trigonal CdZn3O4 [P3m1, #156]
functional: r2SCAN
volume: 12.8 Å³ per atom

monoclinic CuCdI3 [C2/m, #12]
functional: N12-SX
calculated band gap: 2.29 eV

ZnCd4S2Se3 [R3m], +1% biaxial strain in the (0001) plane
functional: DD-r2SCANH
calculated band gap: 1.96 eV

orthorhombic TaMnIrNi [Pmmm, #47], fixed VMnIrNi cell
functional: PBEsol+SOC
net magnetic moment: 0.47 μB per atom

rhombohedral Cd3Zn4Se7 [R3m, #160]
functional: r2SCAN
formation energy: -0.78 eV per atom

BeCd2STe2 [I-4m2]
functional: LDA
mean electron effective mass: 0.13 electron masses

tetragonal ScZrSi2Bi2 [P4mm, #99]
functional: PET-MAD-S 1.6 (machine-learned potential)
remark: without LO-TO splitting
highest zone-center phonon frequency: 296 cm⁻¹

cubic Ni2AlSi [Fm-3m, #225]
functional: RPA@r2SCAN
formation energy: -0.45 eV per atom

tetragonal LaHg3Al [I4mm, #107]
functional: HSE06
remark: without LO-TO splitting
highest zone-center phonon frequency: 299 cm⁻¹

trigonal ZrSnS3Te [P3m1, #156]
functional: HSE06+D3(BJ)
calculated band gap: 0.00 eV

TiPt3 [I4/mmm]
functional: MACE-MPA-0 (machine-learned potential)
remark: without LO-TO splitting
highest zone-center phonon frequency: 182 cm⁻¹

tetragonal ruthenium aluminide [P4_2/mmc, #131]
functional: WC
density of states within about 0.2 eV of the Fermi level: 1.079 states/eV per atom

trigonal LaLu2NO2 [P-3m1, #164]
functional: PBEsol
lowest optical phonon at the zone centre (negative if imaginary): 97.43 cm⁻¹
resistivity from phonons at 300 K (in the basal plane): 11.32 μΩ cm
resistivity from phonons at 300 K (along c): 18.94 μΩ cm
electron-phonon coupling constant λ: 0.178
electrons' mean free path at 300 K: 19.67 nm

monoclinic indium tantalate [C2/m, #12], +1.5% strain applied along the [010] axis
functional: PBEsol
volume: 14.3 Å³ per atom
experiment: unstrained InTaO4 (P2/c): volume = 11.98 Å³/atom (diffraction)

HfZrGe2O8 [I-4m2], +3% biaxial strain in the (100) plane, other dimensions held
functional: PBEsol
static dielectric constant: 18.2

tetragonal LiAgSc2S4 [I-4, #82]
functional: AM05
hole mass (harmonic mean over directions): 2.079 m_e

rhombohedral In2GaB6 [R-3m, #166]
functional: WC
volume: 10.9 Å³ per atom

monoclinic AuCuGa2TeSe3 [Cm, #8]
functional: PET-MAD-S 1.6+D3(BJ) (machine-learned potential)
transverse speed of sound in a polycrystal: 1.852 km/s
elastic Debye temperature: 214.4 K

trigonal SnVAsO6 [P312, #149]
functional: HSE06
remark: not the ground state; without LO-TO splitting
highest zone-center phonon frequency: 752 cm⁻¹

TiCoSi [Pnma]
functional: PBEsol
volume: 12.6 Å³ per atom

tetragonal SrCaW2O8 [I-4, #82]
functional: DD-r2SCANH
calculated smallest direct gap: 7.287 eV

tetragonal RuRhAl2 [P4/mmm, #123]
functional: BEEF-vdW
formation energy: -0.92 eV per atom

monoclinic ScAgSe2 [P2/m, #10]
functional: HSE06
calculated band gap: 1.91 eV

B19 TiAu [Pmma, #51], (100)-plane biaxial strain: -1%
functional: r2SCAN
longest distance from Ti to its first shell of neighbours: 2.932 Å
strain normal to the (100) plane: 0.677 %